{"compound": "BaSe3", "space_group": "P-421m", "experiment": "band gap = 1.6 eV (powder, optical absorption edge)", "method": "GW (G0W0 from PBE)", "calculated band-gap energy [eV]": 1.89}
{"compound": "Al3BN2P2", "space_group": "P-4m2", "system": "+2.4% uniaxial strain along [001]", "method": "DFT (PBEsol)", "elastic stiffness coefficient c44 [GPa]": 119.8, "E_strain [meV atom⁻¹]": 3.227, "axial stress under uniaxial loading (tensile positive) [GPa]": 3.493, "ν_VRH": 0.239, "longitudinal wave speed c_L in a polycrystal [km/s]": 9.616, "transverse sound velocity v_t of the polycrystalline aggregate [km/s]": 5.628}
{"compound": "ordered ZnS₀.₅Te₀.₅", "space_group": "P4̄m2", "experiment": "ZnS0.5Te0.5 (alloy): band gap = 2.36 eV", "method": "HSEsol", "calculated band-gap energy [eV]": 1.80}
{"compound": "rock-salt calcium sulphide", "space_group": "Fm3̄m", "system": "+0.8% biaxial strain in the (001) plane", "experiment": "unstrained CaS (Fm-3m): band gap = 4.4 eV", "method": "DFT-LDA", "calculated band-gap energy [eV]": 2.03}